Computed values

Calculations on InAl3As2Sb2 in R3m (-3% biaxial strain in the (0001) plane) with PET-OMAD-S (machine-learned potential) yield a volume of 26.2 Å³ per atom.
Calculations on orthorhombic NbTa₂Cs₃O₉ in Cmmm with SevenNet-l3i5 (machine-learned potential) yield a volume of 14.3 Å³ per atom.
With SevenNet-0 (machine-learned potential), we obtain for ErInCu4 in F-43m a volume of 15.6 Å³ per atom.
Calculations on orthorhombic AlKSeTe in I2₁2₁2₁ (uniaxial [010] strain of +3.6%) with r2SCAN+SOC yield a volume of 32.9 Å³ per atom.
Calculations on alpha-ThSi2-type LaGe₂ (uniaxial [001] strain of +1.5%) with r²SCAN yield a volume of 24.2 Å³ per atom.
With r²SCAN, we obtain for triclinic VTa₃O₁₀ in P1 a volume of 11.5 Å³ per atom.
Calculations on orthorhombic SiO₂ in Ibam (uniaxial [100] strain of -3.6%) with PET-OMAD-S (machine-learned potential) yield a volume of 12.8 Å³ per atom. Experiment gives unstrained SiO2 (P3221) a volume of 12.56 Å³/atom (diffraction).
Calculations on monoclinic Ba₄SiGeS₄Se₄ in Pm with r²SCAN yield a volume of 29.4 Å³ per atom.
Calculations on Hf2N in R-3m with SevenNet-0 (machine-learned potential) yield a volume of 15.5 Å³ per atom.
Calculations on orthorhombic CaRa₃O₄ in Cmmm with optPBE-vdW yield a volume of 21.5 Å³ per atom.
Calculations on AlInWO6 in P312 (-2% biaxial strain in the (10-10) plane) with BEEF-vdW yield a volume of 10.6 Å³ per atom.
Calculations on tetragonal Al₂Ru₃Mo in P4/mmm with HSE12s yield a volume of 13.5 Å³ per atom.
Calculations on tetragonal Fe₂YSiP in I4mm with vdW-DF2 yield a volume of 15.3 Å³ per atom.
With PBEsol, we obtain for tetragonal Mg₂SiSn in I4/mmm a volume of 20.2 Å³ per atom.
With AM05, we obtain for tetragonal NiRuSrSi₂ in I4̄m2 a volume of 16.8 Å³ per atom.
With MS1, we obtain for cubic ReGe in P2₁3 a volume of 14.4 Å³ per atom.
With r²SCAN, we obtain for NaMgBi in R-3m a volume of 29.9 Å³ per atom.
With SevenNet-0 (machine-learned potential), we obtain for hexagonal InZr₄C₂S in P6̄m2 a volume of 17.1 Å³ per atom.
Calculations on tetragonal B₃N₂P in I4̄m2 ((110) plane strained biaxially by +0.75%) with PBEsol yield a volume of 7.7 Å³ per atom.
With r2SCAN+SOC, we obtain for monoclinic Ti₄CN₃ in P2/m a volume of 9.7 Å³ per atom.
With HISS+SOC, we obtain for AlTi₂C MAX phase in P6₃/mmc a volume of 13.5 Å³ per atom.
With EAM (force field), we obtain for tetragonal AuTa in P4/nmm (remark: doubtful: it relaxed to a cell whose proportions differ from the given one's by over 8%) a volume of 17.6 Å³ per atom.
With r2SCAN+rVV10, we obtain for Ta3NbCo4Ge4 in P-43m (-0.5% uniaxial strain along [110]) a volume of 15.0 Å³ per atom.
With r²SCAN, we obtain for monoclinic VKBr₆ in C2/m a volume of 33.6 Å³ per atom.